[r2SCAN+rVV10] mercury beryllium sulfide (Hg₃BeS₄) (I4̄2m, no. 121), (001) surface: surface energy = 0.43 J/m²
[r2SCAN meta-GGA] CdCu₂SiTe₂S₂ (C2, no. 5), neutral copper vacancy defect, Cu-rich regime: formation energy = 0.21 eV
[r2SCAN meta-GGA] zirconium nitride (Zr₁₅N₁₆) (P1̄, no. 2), (131̄) surface: surface energy = 1.54 J/m²
[r2SCAN+rVV10] cadmium beryllium selenide (CdBeSe₂) (I4̄2d, no. 122): bulk modulus = 66 GPa
[DD-RSH-CAM with spin-orbit coupling] ordered Ga₀.₅Al₁.₅O₃ (R3̄, no. 148): computed band gap = 8.71 eV [experiment: Ga0.5Al1.5O3 (alloy, R-3c): band gap = 7.88 eV (film, XPS energy-loss onset)]
[HSE06 hybrid DFT] indium tantalum oxide (InTa₃O₉) (P2₁/m, no. 11): net magnetic moment = 0.00 μB per atom
[r2SCAN meta-GGA] CrB-type YGe, dilute solid solution of indium: heat of solution of In = 0.07 eV, heat of solution of In at saturation = 0.36 eV, change of volume by one atom of In = 10.5 Å³
[r2SCAN+rVV10] CaPtGa4 (Cmcm): volume = 18.2 Å³ per atom
[r2SCAN+rVV10] cesium yttrium cadmium selenide (CsYCdSe₃) (Cmcm, no. 63), (010) surface, atoms: as cut: semilocal ionisation energy = 2.48 eV, semilocal electron affinity = -0.11 eV
[r2SCAN meta-GGA] intermetallic TaNb₂Pd (Cmmm, no. 65): formation energy = -0.18 eV per atom
[HSE06+D3] ordered Sb₂Se₀.₇₅S₂.₂₅ (P1̄, no. 2): computed band gap = 1.63 eV
[r2SCAN+rVV10] zirconium tin oxide (Zr₅Sn₃O) (P6₃/mcm, no. 193): density = 7.81 g/cm³, energy above competing phases = 4 meV/atom, cohesive energy = 5.99 eV/atom, states at Fermi level = 0.54 per eV per atom
[r2SCAN meta-GGA] Ti3InO (Cmcm), (131) surface: surface energy = 1.73 J/m²
[r2SCAN meta-GGA] intermetallic YPd₈Au₂ (C2/m, no. 12): net magnetic moment = 0.00 μB per atom
[DFT (PBEsol)] niobium nickel arsenide (NbNiAs) (Pnma, no. 62), interstitial hydrogen atom: binding energy of one added H atom = -0.59 eV, volume that one added H atom takes up = 2.6 Å³, change of the cell's net moment with one H atom added = 0.00 μB
[r2SCAN meta-GGA] intermetallic La₃Pd₄Ga₇(001) surface (C2/m, no. 12): work function = 3.78 eV